{"compound": "HfTiS2Se2", "space_group": "Pm", "method": "PBE+D3(BJ)", "average volume per atom [Å³/atom]": 21.1}
{"compound": "RhAl3", "space_group": "Pm-3m", "method": "PBEsol", "average volume per atom [Å³/atom]": 14.2}
{"compound": "Cd3F2Br3Cl", "space_group": "Fmm2", "method": "PET-MAD-S 1.6 (machine-learned potential)", "average volume per atom [Å³/atom]": 29.3}
{"compound": "MgZn", "space_group": "Pmma", "method": "RPBE", "average volume per atom [Å³/atom]": 18.7}
{"compound": "BC8 Sn", "experiment": "Sn (I41/amd): volume = 27.05 Å³/atom (diffraction)", "method": "PBEsol", "average volume per atom [Å³/atom]": 31.2}
{"compound": "MnAu4", "space_group": "I4/m", "method": "SevenNet-0 (machine-learned potential)", "remark": "doubtful: it relaxed to a cell whose proportions differ from the given one's by over 8%", "average volume per atom [Å³/atom]": 17.3}
{"compound": "Ag", "space_group": "C2/m", "experiment": "Ag (Fm-3m): volume = 17.06 Å³/atom (diffraction)", "method": "SCC-DFTB (tight binding)", "average volume per atom [Å³/atom]": 19.3}
{"compound": "Pt2Al3Ga", "space_group": "Pn-3m", "method": "PBEsol", "average volume per atom [Å³/atom]": 17.1}
{"compound": "orthorhombic Cu2GeSe3", "space_group": "Imm2", "experiment": "Cu2GeSe3 (Cc): volume = 21.48 Å³/atom (293 K, diffraction)", "method": "PET-OMAD-S (machine-learned potential)", "average volume per atom [Å³/atom]": 21.1}
{"compound": "diamond-cubic Ge", "space_group": "Fd-3m", "experiment": "volume = 22.64 Å³/atom (298 K, diffraction)", "method": "LDA", "average volume per atom [Å³/atom]": 22.3}
{"compound": "rock-salt NbC", "space_group": "Fm-3m", "experiment": "volume = 11.16 Å³/atom (diffraction)", "method": "SevenNet-0 (machine-learned potential)", "average volume per atom [Å³/atom]": 11.4}
{"compound": "Hf3ZrTeS4Se3", "space_group": "Cm", "method": "r2SCAN+D3(BJ)", "average volume per atom [Å³/atom]": 24.8}
{"compound": "Y4O4TeSe", "space_group": "Cmmm", "method": "PBE", "average volume per atom [Å³/atom]": 18.7}
{"compound": "LiAg", "space_group": "P4/mmm", "experiment": "LiAg (Pm-3m): volume = 15.90 Å³/atom (diffraction)", "method": "PBE", "average volume per atom [Å³/atom]": 16.0}
{"compound": "NaLi3Ta2Nb2O12", "space_group": "Cm", "method": "PBE", "average volume per atom [Å³/atom]": 15.1}
{"compound": "Zn2SO", "space_group": "P-4m2", "method": "PBE", "average volume per atom [Å³/atom]": 15.9}